Simulation summary

## tetragonal BaZrO₃ (space group I4/mcm)
HSE06 results
calculated energy gap: 4.85 eV
measured: BaZrO3 (cubic perovskite, Pm-3m): band gap = 4.8 eV (powder, UV-visible spectroscopy)

## trigonal Sc₂O₂S (space group P3̄m1), (0001) plane strained biaxially by +3%
HSE06 results
calculated energy gap: 3.39 eV

## NiZrO3 (space group R-3), +1.5% biaxial strain in the (10-10) plane, other dimensions held
r²SCAN+rVV10 results
calculated energy gap: 2.68 eV

## HfTiSi (space group P4/nmm), +0.8% uniaxial strain along [110]
TM results
calculated energy gap: 0.00 eV

## cubic BaLa₂O₄ (space group Fd3̄m)
HSE06 results
calculated energy gap: 4.86 eV

## trigonal NaAlMo₂O₈ (space group P3̄m1)
PBEsol results
calculated energy gap: 3.87 eV
measured: NaAlMo2O8 (monoclinic, C2/c): optical gap = 4.5 eV (ceramic, diffuse reflectance)

## cubic La₂InCu (space group Fm3̄m), in the La₂AgCu lattice
LDA results
calculated energy gap: 0.00 eV

## cubic NbO₂ (space group Pa3̄)
MS-PBEl results
calculated energy gap: 0.00 eV
measured: NbO2 (I41/a): band gap = 0.88 eV

## cubic LaScZn₂ (space group Fm3̄m)
HISS results
calculated energy gap: 0.00 eV

## trigonal RbAg₃Se₂ (space group P3̄m1), in the CsAg₃Se₂ lattice
MGGAC results
calculated energy gap: 2.34 eV

## MgZn2Se3 (space group Cmc21)
B3LYP results
calculated energy gap: 3.22 eV

## rhombohedral MgLuCu₃Ag (space group R3m)
HSE06 results
calculated energy gap: 0.00 eV